First-principles data

[r2SCAN meta-GGA] beta-cesium trichlorochromate(II), (100) surface, t_film = 12.4 Å (remark: not the ground state): computed electronic band gap = 0.85 eV
[PBEsol+D3] tin monophosphide [I4mm, No. 107], (110) surface, t_film = 13.5 Å: workfunction = 4.27 eV
[DFT-LDA] Si8C7Ge [Pm, No. 6], B substituting for Si (site 1 of 8), site fraction 1/16 (remark: doubtful: it includes the strain energy of another functional's geometry): substitutional energy = 0.74 eV
[DFT (PBEsol)] M-yttrium orthoniobate: atomic volume = 12.1 Å3/atom; vs measured: volume = 12.22 Å³/atom (diffraction)
[PET-OMAD-S (machine-learned potential)] CuBS2 [I-42d, No. 122], (110) surface, t_film = 7.1 Å: surface formation energy = 0.42 J/m²
[DFT (PBE)] Al2PAs [R3m, No. 160], (11-20) surface, t_film = 11.8 Å: IP = 5.61 eV
[PET-OMat-S+D3(BJ) (machine-learned potential)] hafnium chloronitride [Pmmn, No. 59], 2D slab, 2L: energy of cleavage = 0.26 J/m²
[HSE06@PBE] GaInN2 [P3m1, No. 156], (11-20) surface, t_film = 5.0 Å: IP = 6.12 eV